tetragonal TaRuCoTi (P4mm, tetragonal) / PET-OMat-S (machine-learned potential) / shear modulus (Hill average) 75.05 GPa / Young's modulus (Hill average) 200.3 GPa / elastic constant C11 302.2 GPa / elastic constant C12 132.7 GPa / elastic constant C13 165.3 GPa / elastic constant C33 285.3 GPa
monoclinic B6AlSb7 (Cm, monoclinic) / PBE / computed smallest direct gap 0.355 eV
vacancy-ordered double perovskite Rb2TiCl6 (Fm-3m) / PBEsol / volume 26.9 Å³/atom; vs experimental value: volume 27.13 Å³/atom (diffraction)
monoclinic nickel diphosphide (C2/c, monoclinic), +1.6% biaxial strain in the (100) plane / PW91 / energy relative to the unstrained cell 8.552 meV/atom / mean in-plane stress, positive in tension 5.680 GPa
CsTlTiF6 (P3m1) / PBEsol / lattice constant a 6.018 Å / lattice constant c 5.111 Å / density 5.171 g/cm³ / mean distance to the nearest neighbour 2.112 Å / shortest distance from Tl to its first shell of neighbours 2.820 Å / longest distance from Tl to its first shell of neighbours 3.015 Å
rhombohedral TiVC2 (R-3m, rhombohedral), +2% biaxial strain in the (11-20) plane / r²SCAN / volume 9.8 Å³/atom
L12 LiAl3 / rev-vdW-DF2 / lowest optical phonon at the zone centre (negative if imaginary) 204.1 cm⁻¹
trigonal Ga2AlPAs2 (P3m1, trigonal), +2.4% uniaxial strain along [0001] / GFN1-xTB (tight binding) / volume 23.1 Å³/atom
GdAlB4 (Cmmm) / PBE+U / largest spin moment on one atom 6.870 μB
trigonal ScInGaN3 (P3m1, trigonal) / GW (G₀W₀@PBE) / computed smallest direct gap 1.358 eV
rhombohedral In5PAs4 (R3m, rhombohedral) / SCAN (remark: doubtful: the gap is so narrow that the bands may be crossed or inverted) / computed band gap 0.03 eV
tetragonal Al4P3As (P-4m2, tetragonal) / PBE / transverse speed of sound in a polycrystal 4.122 km/s / elastic Debye temperature 490.5 K
ZrTiSiGe (Pmmm), +3% uniaxial strain along [001] / SCAN / density of states within about 0.2 eV of the Fermi level 0.424 states/eV per atom / mean Fermi velocity 4.141 10⁵ m/s
4H diamond (C) (P63/mmc) / RPBE / volume 5.8 Å³/atom; vs experimental value: C (Fd-3m): volume 5.67 Å³/atom (323 K, diffraction)
cubic TaCu (Pm-3m, cubic), started as P4/mmm / ADP (force field) / volume 16.0 Å³/atom
sudburyite (palladium antimonide) (P6_3/mmc, hexagonal), at 2 GPa / PBEsol / change in volume -1.564 %